Compound, Space group, System, Method, Remark, Result, measured
NiCuIn, P3m1, -, PET-OMat-S (machine-learned potential), -, lowest optical phonon at the zone centre (negative if imaginary) 73.44 cm⁻¹, -
PtNiSi, F-43m, -, DFT-PBEsol, -, formation energy -0.63 eV/atom, -
Ge2Si(100) slab, I-4m2, "8.0 Å film, hydrogen-capped", SCAN, -, calculated smallest direct gap 1.442 eV, -
Cu3CdAl8, Cmmm, "neutral Cd-on-Al antisite defect (CdAl) (next to 5 Al, 2 Cd and 2 Cu), 24-atom cell, from the pure elements", DFT-PBEsol, -, formation energy 0.42 eV, -
LiLa4AuO8, Cmmm, "neutral La vacancy (VLa) (site 2 of 2), 28-atom cell, from the pure elements", PBE+D3, doubtful: it includes the strain energy of another functional's geometry, formation energy 13.62 eV, -
ordered Cd0.5Zn0.5Se(010) slab, Cm, 10.3 Å film, hybrid DFT (HSE06), -, ionization energy 6.31 eV, -
Ta2WCN2, Amm2, -, PET-MAD-S 1.6 (machine-learned potential), without LO-TO splitting, highest zone-center phonon frequency 617 cm-1, -
ordered W0.5Mo0.5Si2, P4/mmm, "neutral Mo vacancy (VMo), 24-atom cell, from the pure elements", MACE-MPA-0 (machine-learned potential), -, formation energy 3.58 eV, -
LiIO3, P63, "(10-10) surface, 9.4 Å film", DFT-PBEsol, -, calculated smallest direct gap 3.655 eV, -
MnPS3, C2/m, "Ge-on-Mn substitution (GeMn), 1 in 6", DFT (LDA), doubtful: it includes the strain energy of another functional's geometry, substitution energy 0.33 eV, -
WTeSe, P63mc, -, DFT (LDA), doubtful: it includes the strain energy of another functional's geometry, energy of mixing from WTe2 and WSe2 in the P63/mmc structure 25.45 meV/atom, -
SrMg, Pm-3m, -, DFT (LDA), -, density of states within about 0.2 eV of the Fermi level 0.891 states/eV per atom; mean Fermi velocity 4.578 10⁵ m/s, -
orthorhombic Ti3Sn(001) slab, -, 9.4 Å film, r2SCAN+rVV10, -, work function 4.39 eV, -
Hf2N2S, P-3m1, -, DFT (r2SCAN), -, calculated widest gap near the Fermi level 1.015 eV; calculated gap between filled and empty levels 1.015 eV, -
SnMoS4, P-6m2, "neutral interstitial Sn (Sn_i), 24-atom cell, from the pure elements", DFT (LDA), -, formation energy 1.04 eV, -
Ga6AlAs6Sb, P1, "neutral Ga vacancy (site 2 of 6), 28-atom cell, from the pure elements", RPBE, doubtful: it includes the strain energy of another functional's geometry, formation energy 2.49 eV, -
ordered Cd0.5Zn0.5S(11-20) slab, P3m1, 7.9 Å film, PBEsol+D3(BJ), -, ionization energy 6.26 eV, -
LiMg2Pt, Fm-3m, "neutral Li vacancy, 32-atom cell, from the pure elements", PET-OMAD-S (machine-learned potential), -, formation energy 0.50 eV, -
alpha-AlAsO4, -, -, DFT-PBE, -, volume 14.6 Å³/atom, volume 13.66 Å³/atom (diffraction)
In4AsPO10, P1, "neutral In vacancy (VIn) (site 4 of 4), 32-atom cell", DFT-PBEsol, -, net spin moment of the cell 0.927 μB; largest spin moment on one atom 0.158 μB, -
ordered In0.5Ga0.5S, -, 2D sheet, DFT-PBE, doubtful, electron affinity 4.44 eV, -
ScCd3, P63/mmc, -, DFT-PBE, -, density of states within about 0.4 eV of the Fermi level 0.572 states/eV per atom, -
stishovite (SiO2), P42/mnm, "neutral H in an interstitial position (H_i), 48-atom cell, Si-rich", MACE-MPA-0+D3(BJ) (machine-learned potential), -, formation energy 1.17 eV, -
MgCd2Zn3O6, C2, "neutral Zn vacancy (VZn) (site 1 of 2), 36-atom cell", DFT-PBE, -, net spin moment of the cell 1.946 μB; largest spin moment on one atom 0.238 μB, -